compound & space group & system & measured & functional & remark & computed minimum direct band gap [eV] \\
\hline
trigonal Ge$_2$Sc$_2$Te$_5$ & P$\bar{3}$m1, no. 164 & - & - & HSEsol & - & 1.150 \\
KScHf2O6 & Amm2 & - & - & PBEsol & - & 3.626 \\
BaSrTi2O6 & P4mm & +3% biaxial strain in the (001) plane & BaSrTi2O6 (alloy, Pm-3m): smallest direct gap = 3.96 eV (film, optical transmittance) & PBE0 & - & 4.118 \\
orthorhombic GeO$_6$Si$_2$ & C222, no. 21 & (001) in-plane biaxial strain of +2% & - & HSE06@PBE & - & 6.689 \\
trigonal AlBGaN$_3$ & P3m1, no. 156 & - & - & PBEsol & - & 3.154 \\
tetragonal AlBIn$_2$N$_4$ & I$\bar{4}$, no. 82 & - & - & HSE06@PBE & - & 2.603 \\
K4SbNbO6 & P3 & - & - & HSEsol & - & 3.951 \\
monoclinic ordered Si$_{2.5}$Ge$_{0.5}$N$_4$ & Pm, no. 6 & +1.2% axial strain in the [010] direction & - & GFN1-xTB (tight binding) & - & 4.126 \\
tetragonal ordered GaP$_{0.5}$Sb$_{0.5}$ & P$\bar{4}$m2, no. 115 & (001) in-plane biaxial strain of +2% & - & PBEsol & doubtful: the gap is so narrow that the bands may be crossed or inverted & 0.066 \\
monoclinic N$_5$Sc$_4$Y & C2/m, no. 12 & - & - & r2SCAN+D3(BJ) & - & 1.156 \\
tetragonal ordered In$_{0.5}$Al$_{0.5}$P & P$\bar{4}$m2, no. 115 & +2% axial strain in the [001] direction & In0.5Al0.5P (alloy, F-43m): smallest direct gap = 2.69 eV (film, 5 K) & HSE06 & - & 2.476 \\
Li2TaSbO6 & P4/m & - & - & HSE06@PBE & - & 4.201 \\
orthorhombic Ba$_4$O$_{10}$PtTi$_2$ & Cmce, no. 64 & - & - & PBEsol & - & 2.047 \\
tetragonal CsN$_3$ (caesium azide) & P4/mmm, no. 123 & - & - & LDA & - & 3.768 \\
trigonal ordered CuCl$_{0.5}$Br$_{0.5}$ & P3m1, no. 156 & - & - & GW (G₀W₀@PBE) & - & 1.471 \\
rhombohedral ordered PbS$_{0.75}$Se$_{0.25}$ & R$\bar{3}$m, no. 166 & +3% shear, axes [1$\bar{1}$00] and [0001] & - & r2SCAN & - & 0.731 \\
MgO$_2$Sn & - & ultrathin sheet & - & PBE+D3 & - & 3.247 \\
c-boron nitride & - & - & BN (hexagonal (layered), P63/mmc): smallest direct gap = 6.42 eV (film, 300 K, photocurrent excitation spectroscopy) & GW (G₀W₀@PBE) & - & 11.00 \\
orthorhombic CsP$_2$S$_6$Tl & Imm2, no. 44 & (100) in-plane biaxial strain of -2.4% & - & PBE0@PBE & - & 3.476 \\
trigonal ordered Sn$_{0.125}$Ge$_{0.125}$Si$_{0.75}$ & P3m1, no. 156 & - & - & HSE06 & - & 0.500 \\
monoclinic GeN$_4$Pb$_2$Zr & Cm, no. 8 & - & - & HSE06@PBE & - & 3.038 \\
AgCuAl2Se4 & I-4 & - & - & HSE06 & - & 2.194 \\
monoclinic Li$_4$N$_4$NbSc & P2/m, no. 10 & with the lattice vectors of Li$_4$YNbN$_4$ & - & HSE03 & - & 1.762 \\
trigonal ordered In$_{0.5}$Ga$_{0.5}$S$_{0.5}$Se$_{0.5}$ & P3m1, no. 156 & +4.5% equibiaxial strain in (0001), other strain components zero & - & HSE06@PBE & doubtful: a single step from semilocal orbitals may not be sound here & 0.663 \\
monoclinic O$_8$Si$_3$Zr & Cm, no. 8 & - & - & PBE & - & 4.278 \\
trigonal AlBGaP$_3$ & P3m1, no. 156 & - & - & HSE06@PBE & - & 1.491 \\
cubic K$_2$Te (dipotassium telluride) & Fm$\bar{3}$m, no. 225 & P = 2 GPa & - & LDA & - & 2.284 \\
monoclinic Al$_2$In$_3$N$_6$Sc & Cm, no. 8 & - & - & BLYP & - & 1.476 \\
cubic LaAs (lanthanum monoarsenide) & F$\bar{4}$3m, no. 216 & - & - & LDA & - & 1.231 \\
orthorhombic Pd$_3$Rb$_2$Se$_4$ & Fddd, no. 70 & +1% axial strain in the [010] direction & - & HSE06 & - & 1.871 \\
tetragonal ordered YSc$_{2.5}$Ga$_{0.5}$N$_4$ & P4/mmm, no. 123 & (001) in-plane biaxial strain of -1% & - & HSE06 & - & 1.114 \\
orthorhombic BaSeTe & Fmmm, no. 69 & (010) in-plane biaxial strain of -1% & - & PBEsol & - & 1.069 \\